TiCuKSe3 [#36] (temperature: 300) was studied in Boltzmann equation in PET-MAD (on a structure that the potential relaxed and DFT didn't), where its free path beyond which half of the heat is carried at 300 K by the Boltzmann equation in a learned potential equals 9.2 nm.

Within r²SCAN, Heusler AlCrFe2 is found to have a net moment of 0.00 μB/atom. Experiment gives it a saturation moment per atom of 0.3952 μB (2 K, SQUID).

Within r2SCAN+U, Ti3MgLi2O8 [#166] is found to have a calculated band gap of 3.13 eV.

SrLi6ON2 [#160] was studied in r²SCAN, where its net moment equals 0.00 μB/atom.

Within r²SCAN, Zn4CuLa2 [#129] is found to have a net moment of 0.00 μB/atom.

VMnS2 [#166] was studied in HSE06, where its calculated band gap equals 1.78 eV.

Within r²SCAN, W5LuB4 [#47] is found to have an energy of formation of -0.38 eV/atom.

LiBaAs [P-6m2] was studied in DD-r2SCANH with spin-orbit coupling, where its calculated band gap equals 1.49 eV.

Within r2SCAN+U, CrMnAsO6 [#102] is found to have a spin polarisation of a current along its best direction of 0.0 %, a largest altermagnetic splitting of 0.00 eV, a mean altermagnetic splitting of 0.000 eV and a lead of the best altermagnetic order over the best other of -12.2 meV per magnetic atom.

ThLi2F6 [#150] was studied in r2SCAN+rVV10, where its net moment equals 0.00 μB/atom.

PtSr2O2 [#139] was studied in HSE06, where its volume equals 17.2 Å³/atom.

ReBe3ZnN5 [#4] was studied in r2SCAN+rVV10, where its calculated band gap equals 1.94 eV.

OsRhO4 [#65] was studied in r²SCAN, where its volume equals 10.6 Å³/atom.

Cs4Mo2O9 [#1] was studied in r2SCAN+U, where its net moment equals 0.00 μB/atom.

TiLa2Rb2S6 [#162] was studied in r2SCAN+rVV10, where its volume equals 29.3 Å³/atom.

Within r²SCAN, AgBa5Sb3 [#193] is found to have a net moment of 0.00 μB/atom.